First-principles data

cubic In1 Mg1 Pd1 Sc1 (space group F4̄3m) by r2SCAN -> mean atomic volume 18.5 Å3/atom
In6WO12 (space group R-3) by r2SCAN -> mean atomic volume 16.0 Å3/atom
rhombohedral Ba2 Nb1 O6 Tl1 (space group R3̄m) by HSE06 -> mean atomic volume 15.7 Å3/atom
Y3Ag2AuTe6 (space group P31m) by HSE06 -> mean atomic volume 31.6 Å3/atom
HfTa2Nb5 (space group R3m) by r2SCAN -> mean atomic volume 18.5 Å3/atom
hexagonal Ir1 O9 Ta3 (space group P6₃22) by r2SCAN -> mean atomic volume 12.7 Å3/atom
orthorhombic Co1 Os1 Re3 (space group Pmma) by r2SCAN -> mean atomic volume 13.8 Å3/atom
alpha′-FeCo by r2SCAN -> mean atomic volume 11.4 Å3/atom; vs expt.: volume 11.66 Å³/atom (diffraction)
monoclinic Ti1 W1 (space group C2/m) by r2SCAN -> mean atomic volume 16.4 Å3/atom
orthorhombic Co1 N2 P1 (space group Fdd2) by r2SCAN -> mean atomic volume 9.5 Å3/atom
Mg2HgTe3 (space group I-4m2) by r2SCAN -> mean atomic volume 34.4 Å3/atom
orthorhombic Fe1 Mn1 O3 (space group Ibca) by r²SCAN+U -> mean atomic volume 10.5 Å3/atom
hexagonal C1 Si1 (space group P6₂22) by r²SCANh -> mean atomic volume 9.5 Å3/atom; vs expt.: C1 Si1 (R3m): volume 10.33 Å³/atom (diffraction)
rhombohedral Li1 O4 V1 Zn1 (space group R3) by r²SCAN+U -> mean atomic volume 13.0 Å3/atom
tetragonal Ag1 In1 Mg2 Te4 (space group I4̄2m) by r²SCAN+rVV10 -> mean atomic volume 33.6 Å3/atom
rhombohedral As3 Ga1 (space group R3m) by r²SCAN+rVV10 -> mean atomic volume 23.5 Å3/atom